{"compound": "Zr4Ti4CuAg3", "space_group": "Cm", "method": "LDA", "density of states N(E) averaged over approximately EF ± 0.4 eV [states/eV per atom]": 0.898}
{"compound": "CaCu3Si2", "space_group": "C2/m", "method": "PBEsol", "density of states N(E) averaged over approximately EF ± 0.4 eV [states/eV per atom]": 0.401, "relative total energy (P6/mmm phase taken as zero) [meV/atom]": -51.64}
{"compound": "Au₂V", "space_group": "Cmcm", "method": "r2SCAN", "remark": "doubtful: the cells may differ in a second way, such as a distortion that only some of them made, so their differences needn't come from the stated change", "density of states N(E) averaged over approximately EF ± 0.4 eV [states/eV per atom]": 0.592}
{"compound": "bilayer nickelate La₃Ni₂O₆", "system": "under biaxial strain of -1.2% in the (001) plane", "method": "PBEsol", "density of states N(E) averaged over approximately EF ± 0.4 eV [states/eV per atom]": 0.416, "strain energy [meV/atom]": 4.400, "average in-plane stress (tensile positive) [GPa]": -4.352}
{"compound": "BaCoFeP₂", "space_group": "C2", "method": "LDA", "density of states N(E) averaged over approximately EF ± 0.4 eV [states/eV per atom]": 0.592}
{"compound": "Co₆Ga₄LiZn", "space_group": "I4/mmm", "system": "under biaxial strain of +1% in the (100) plane", "method": "r²SCAN+SOC", "density of states N(E) averaged over approximately EF ± 0.4 eV [states/eV per atom]": 0.667}
{"compound": "SbTeSe4", "space_group": "P2/m", "method": "LDA", "density of states N(E) averaged over approximately EF ± 0.4 eV [states/eV per atom]": 0.356}
{"compound": "ZrRuSi", "space_group": "Pnma", "system": "-2.4% uniaxial strain along [001]", "method": "PBEsol", "density of states N(E) averaged over approximately EF ± 0.4 eV [states/eV per atom]": 0.511, "strain energy [meV/atom]": 3.026, "σ_uniaxial (tensile > 0) [GPa]": -2.548}
{"compound": "Y3HfZn2Al6", "space_group": "R3m", "method": "PBEsol", "density of states N(E) averaged over approximately EF ± 0.4 eV [states/eV per atom]": 0.612}
{"compound": "Hf₂Pt₆Sc₃Ta", "space_group": "Cmmm", "method": "LDA", "density of states N(E) averaged over approximately EF ± 0.4 eV [states/eV per atom]": 0.825}
{"compound": "Fe8Au", "space_group": "Immm", "system": "spins ferromagnetic", "method": "MS-PBEl", "density of states N(E) averaged over approximately EF ± 0.4 eV [states/eV per atom]": 0.719, "spin polarization ratio near the Fermi energy [%]": -31.91, "highest spin magnetic moment among all atomic sites [μ_B]": 2.609}
{"compound": "AlN₇Sc₆", "space_group": "I4/mmm", "system": "at 3 GPa", "method": "PBEsol", "density of states N(E) averaged over approximately EF ± 0.4 eV [states/eV per atom]": 0.035}
{"compound": "HfZrNb2Ga2", "space_group": "P4/nmm", "method": "r2SCAN", "density of states N(E) averaged over approximately EF ± 0.4 eV [states/eV per atom]": 0.737, "energy relative to the P4/mmm ordering [meV/atom]": -0.588}
{"compound": "Hf₉Ni₁₁", "space_group": "I4/m", "system": "at 2 GPa", "method": "r²SCAN+SOC", "density of states N(E) averaged over approximately EF ± 0.4 eV [states/eV per atom]": 0.598}
{"compound": "MnNi₂RhSe₈", "space_group": "C2/m", "system": "at 4 GPa", "method": "r2SCAN", "remark": "not the ground state", "density of states N(E) averaged over approximately EF ± 0.4 eV [states/eV per atom]": 0.352, "spin polarization ratio near the Fermi energy [%]": 5.04, "highest spin magnetic moment among all atomic sites [μ_B]": 3.239}
{"compound": "Co₂N", "space_group": "Pbcn", "method": "PBEsol", "density of states N(E) averaged over approximately EF ± 0.4 eV [states/eV per atom]": 0.977, "relative total energy (Pnnm phase taken as zero) [meV/atom]": 6.50}
{"compound": "Ta3NbFe4Co4Ga4", "space_group": "P-43m", "system": "at 6 GPa", "method": "r²SCAN-L", "density of states N(E) averaged over approximately EF ± 0.4 eV [states/eV per atom]": 0.477, "spin polarization ratio near the Fermi energy [%]": 84.41, "highest spin magnetic moment among all atomic sites [μ_B]": 0.612}
{"compound": "Ge₃La₄SiZn₄", "space_group": "C2", "method": "r2SCAN", "density of states N(E) averaged over approximately EF ± 0.4 eV [states/eV per atom]": 0.484, "Voigt–Reuss–Hill shear modulus [GPa]": 55.67, "modulus of elasticity (Hill average) [GPa]": 134.0, "Poisson's ratio from the Hill-averaged bulk and shear moduli": 0.203, "vL (polycrystal) [km/s]": 4.827, "transverse acoustic velocity vT in polycrystalline form [km/s]": 2.945}
{"compound": "Co₃Ge₂Ni₃Si₄", "space_group": "Pm", "system": "at 16 GPa", "method": "BEEF-vdW", "remark": "doubtful: the average over energy may be far from the value at the Fermi level itself, and can even change the other way", "density of states N(E) averaged over approximately EF ± 0.4 eV [states/eV per atom]": 0.484}
{"compound": "Fe₂Te₃Tl", "space_group": "Cmcm", "system": "up-up-down-down spin configuration", "method": "MS0", "density of states N(E) averaged over approximately EF ± 0.4 eV [states/eV per atom]": 0.493, "highest spin magnetic moment among all atomic sites [μ_B]": 2.546}
{"compound": "CrPt₃", "space_group": "I4/mmm", "system": "AFM stacking of FM (110) layers", "method": "PBEsol", "density of states N(E) averaged over approximately EF ± 0.4 eV [states/eV per atom]": 1.142, "highest spin magnetic moment among all atomic sites [μ_B]": 2.573, "energy difference ΔE relative to the ferromagnetically initialised solution [meV per Cr atom]": 14.80, "experiment": "CrPt3 (Pm-3m): ordered moment = 2.88 μB (for Cr, polarized neutron diffraction)"}
{"compound": "Pd₅TeW", "space_group": "P4/mmm", "method": "r2SCAN", "density of states N(E) averaged over approximately EF ± 0.4 eV [states/eV per atom]": 0.800}
{"compound": "BiHf₄Ni₄Sb₃", "space_group": "Amm2", "method": "r²SCAN+D3(BJ)", "density of states N(E) averaged over approximately EF ± 0.4 eV [states/eV per atom]": 0.559, "energy relative to the Fmm2 ordering [meV/atom]": 2.764}
{"compound": "B2 CoSi", "system": "AFM stacking of FM (001) layers", "method": "r2SCAN", "density of states N(E) averaged over approximately EF ± 0.4 eV [states/eV per atom]": 0.449, "highest spin magnetic moment among all atomic sites [μ_B]": 0.591}